Calculated properties

DFT (r2SCAN) gives monoclinic Er₂NiGe (No. 11) (remark: 4f moments left out) a net magnetic moment μ of 0.0 μB/atom.
hybrid DFT (HSE06) gives rhombohedral Y₃CrO₆ (No. 148) a calculated energy gap of 4.9 eV.
r2SCANh gives orthorhombic Li₂ZnGeO₄ (No. 31) an ε_s of 6.
DFT (r2SCAN) gives CaCl2 (Pbcn) a formation enthalpy of -2.7 eV per atom. Experiment gives CaCl2 (Pnnm) a formation enthalpy of -795.8 kJ/mol.
DFT-PBEsol predicts that alpha-BiNbO₄ (temperature: 300) has a lattice thermal conductivity κ_l parallel to c at room temperature from Boltzmann transport calculations with the PBEsol functional of 2.02 W/mK.
DFT (r2SCAN) predicts that monoclinic Sc₄SiTe₃ (No. 13) has a ħω_p (r²SCAN) of 2.79 eV, an electrical resistivity of a square nanowire 8 nm wide at room temperature (r2SCAN) of 49.1 uOhm cm, a Ziman resistivity ρ_e-ph at T = 77 K of 5.28 uOhm cm, a Drude relaxation time at room temperature (r2SCAN) of 17.7 fs, a phonon-limited (1/ρ)(dρ/dT) at room temperature from r2SCAN of 0.369 % per K and a resistivity anisotropy ρ_max/ρ_min (r2SCAN) of 2.33.
r2SCAN, harmonic gives orthorhombic LiMg₃Zn (No. 63) a frequency of the lowest-lying optic mode at the Brillouin-zone centre (r²SCAN, imaginary taken as negative) of 80 cm^-1, a maximum Γ-point phonon frequency ω_max (r²SCAN, no non-analytic term correction) of 360 cm^-1, a lowest phonon frequency at cell-doubling wave vectors from r2SCAN (negative values denote imaginary modes) of 69 cm^-1, a largest imaginary phonon frequency (r2SCAN, given as negative, 0 if none) of 0 cm^-1, a highest r2SCAN phonon frequency of 360 cm^-1 and a phonon DOS centroid (r2SCAN) of 201 cm^-1.
DFT (r2SCAN) predicts that Ca4TeSe3 (R3m) (temperature: 300) has a κ_L,c(300 K) from DFT (r2SCAN) + phonon BTE of 1.76 W/mK.
DFT (r2SCAN) predicts that the (110) surface of PrZn2Ga2 (I4/mmm) has an electron work function of 3.9 eV.
DFT (r2SCAN) predicts that NdScGe (I4/mmm) has a density ρ of 5.83 g/cm3, a ΔE vs. competing phases of -46 meV per atom and a total DOS at the Fermi energy of 0.49 per eV per atom.
DFT (r2SCAN) predicts that ThPtSi (P-6m2) has a net magnetic moment μ of 0.0 μB/atom.
Meep, on r2SCAN+U with the gap of HSE06 predicts that triclinic Li₇W₅O₁₆ (No. 1) has a polarization extinction ratio (PER) of the wire grid at 365 nm of 3.7 dB and a wire-grid transmission for the passed polarisation at 365 nm of 88 %.
DFT (r2SCAN) gives the monoclinic La₂Co₂Ge₂N (001) surface (No. 12) a surface formation energy of 0.8 J/m^2.
Boltzmann equation in PET-OMat, on a structure that the potential relaxed and DFT didn't predicts that cubic FeAl₂O₄ (No. 227) (temperature: 300) has a relative weight of the Wigner coherence term in κ_lat at room temperature (BTE with an ML interatomic potential) of 6.00 %, a MLIP-BTE ratio of four-phonon to total scattering for heat-conducting modes at room temperature of 4.0 %, a Λ_50 at room temperature (phonon BTE, MLIP) of 47.9 nm, an a-axis lattice thermal conductivity at room temperature (BTE, machine-learned potential) of 14.62 W/mK, a lattice contribution to the thermal conductivity along b at room temperature (Boltzmann transport, ML interatomic potential) of 14.62 W/mK and a c-axis lattice thermal conductivity at room temperature from the Boltzmann transport equation with a machine-learned potential of 14.62 W/mK.
Boltzmann transport at a constant relaxation time (r2SCAN's bands fitted to HSE06's, with spin-orbit coupling) predicts that tetragonal ZnBeSe₂ (No. 122) (temperature: 900, bands: hse06, doping: 19) has a thermopower at 900 K for 10¹⁹ cm⁻³ hole doping within the constant scattering time approximation of 465 μV K⁻¹, a m*_cond (10¹⁹ holes/cm³, 900 K) of 0.73 m_e, a Fermi surface complexity factor at a hole concentration of 10¹⁹ cm⁻³ and 900 K of 2.2, a power factor S²σ at optimal hole doping at 900 K for a relaxation time of 10 fs of 50.5 μW/(cm K²), a peak thermoelectric power factor (PF) for holes along the most favourable axis at 900 K with a constant relaxation time of 10 fs of 51.2 μW/(cm K²) and a p-type power factor anisotropy at 900 K (best-axis peak over worst-axis value at the same doping) of 1.0.
HSE06 with independent particles gives chalcopyrite-type CuPN₂ (wavelength: 589) a linear absorption coefficient at a wavelength of 589 nm from HSE06 hybrid-functional bands of 0 per μm, an electronic contribution to the relative permittivity from HSE06 bands at the independent-particle level of 5.02 and an Abbe number from the HSE06 band structure of 30.4.
fully quasi-harmonic phonons in HSE06 (with r2SCAN's k-mesh correction) predicts that orthorhombic MgGeN₂ has a mean linear thermal expansivity at room temperature from fully quasi-harmonic HSE06 phonons of 4.1 10⁻⁶/K.
DFT (r2SCAN) gives Rb3Ga2As2 (R-3m) a ratio of the second-largest to the largest principal plasma energy of 1, a solar absorptance of a flat surface of 70 %, a plasmonic FOM (−Re ε/Im ε) at 1550 nm of 1.43, a 1550 nm reflectivity of 73 % and a reflectivity difference ΔR between polarisations at λ = 1550 nm of 0 points.
r2SCAN with independent particles and HSE06's gap, at 589 nm gives orthorhombic Ba₃BP₃O₁₂ (No. 73) (gap: HSE06, wavelength: 589, thickness: 500) a refractive index at 589 nm (for photon energies below the direct gap) of 1.64 and a refractive-index anisotropy Δn at 589 nm (when below the direct energy gap) of 0.022.
Boltzmann equation in the hybrid HSE06 predicts that SrGa2O4 (P21/m) (temperature: 300) has an average lattice thermal conductivity at room temperature from the Boltzmann transport equation (HSE06) of 8.18 W/mK, a lattice thermal conductivity along the least conductive direction at room temperature (BTE, HSE06) of 6.17 W/mK, a lattice thermal conductivity anisotropy ratio κ_max/κ_min at room temperature (BTE, HSE06) of 1.65, a HSE06-BTE average phonon linewidth normalized by frequency at room temperature of 2.37 % and a wave-like tunneling fraction of κ_L at room temperature from the Boltzmann transport equation with HSE06 of 5.55 %.
DFT (r2SCAN) gives the monoclinic BaW₂O₆ (111) surface (No. 12) a surface formation energy of 0.6 J/m^2.
G0W0 with spin-orbit coupling gives trigonal Li₃LaAs₂ (No. 164) a calculated energy gap of 0.8 eV.
G0W0@r2SCAN gives rhombohedral Sn₃W(PO₄)₆ (No. 146) an offset of the lowest direct bandgap above the fundamental bandgap in one-shot GW before excitonic corrections of 0.04 eV.
anisotropic Eliashberg theory in PBEsol, with spin-orbit coupling predicts that Nb2Te2Se (P21/m) has a superconducting transition temperature from anisotropic Eliashberg theory including spin-orbit coupling of 2.0 K.
G0W0 with spin-orbit coupling gives tetragonal ZnGa₂GeN₄ (No. 121) a calculated energy gap of 3.2 eV. When ZnGa2GeN4 (alloy, P63mc) is measured, the band gap is 3.02 eV.
DFT (r2SCAN) gives tetragonal Ba₂NbVO₆ (No. 139) a plasmonic FOM (−Re ε/Im ε) at 633 nm of 0.00, a 633 nm reflectivity of 35 %, a mean interband contribution to Im ε between 800 and 2500 nm of 0.0, an average 700–1350 nm optical absorption per particle volume for a small spherical nanoparticle in water of 0.096 μm² per μm³ and an average 400–700 nm optical absorption per particle volume for a small spherical nanoparticle in water of 9.8 μm² per μm³.
DFT (r2SCAN) gives the (211) surface of Sc4Os7Ge6 (Im-3m) a surface formation energy of 1.8 J/m^2.
r2SCAN+rVV10 predicts that monoclinic BiRuTe (No. 14) has a bulk modulus of 112 GPa.
r2SCAN+rVV10 predicts that hexagonal Y₃CuGeSe₇ (No. 173) has a shear elastic modulus of 29 GPa and an elastic modulus of 76 GPa.
DFT (r2SCAN) gives the cubic La₁₂Ni₆Zn (100) surface (No. 204) (non-spin-polarized) an electron work function of 2.9 eV.
DFT (r2SCAN) predicts that cubic Sc₂RuRh (No. 225) has a density ρ of 7.46 g/cm3, a ΔE vs. competing phases of -4 meV per atom, a cohesive energy of the solid of 5.79 eV per atom and a total DOS at the Fermi energy of 0.47 per eV per atom.
r2SCAN, with HSE06's ε∞ predicts that rhombohedral Ba₃NiO₄ (No. 161) has an ε_s of 21.